Simulation summary

Crystal & Space group & experimental value & Method & Computed bandgap [eV] \\
\hline
PbReO4I & P3m1 & - & HSE06 & 2.73 \\
BiLi$_3$Se$_3$ & R3c & - & G0W0 with spin-orbit coupling & 2.93 \\
AlLa$_3$S$_6$ & Pnn2 & - & HSE06 & 1.69 \\
Cs$_2$HfS$_2$Se & Cmcm & - & r²SCAN+rVV10 & 2.23 \\
La$_4$O$_5$S & P$\bar{3}$m1 & - & HSE06 & 4.27 \\
PbZn(BO3)I & P3 & - & r²SCAN & 3.93 \\
PbTe$_3$Tl$_4$ & I4/mcm & band gap = 0.19 eV (tetragonal, single crystal, ellipsometry / UV-vis diffuse reflectance) & HSE06 & 0.37 \\
B$_3$BeP$_3$V$_5$ & P3m1 & - & r²SCAN+rVV10 & 0.00 \\
Li$_2$SO$_4$ (dilithium sulfate) & Fddd & - & PBEsol & 6.11 \\
F$_2$O$_3$Ti$_2$ & Cmmm & - & HSE06 & 4.23 \\
cadmium silicon diphosphide chalcopyrite & - & band gap = 2.2 eV (chalcopyrite, 0 K) & HSE06 & 1.98 \\
BaTiO3 & Cmc21 & BaTiO3 (P4mm): band gap = 3.3 eV (n-type) & HSE06 & 3.54 \\
Na$_6$Nb$_3$O$_{28}$P$_6$Sb & P1 & - & HSE06 & 3.28 \\
A15 BeMo$_3$ & - & - & r²SCAN+rVV10 & 0.00 \\
HgKScSe$_3$ & P2$_1$/m & - & r²SCAN+rVV10 & 1.54 \\
Br$_2$Cl & C2 & - & HSE06 & 2.63 \\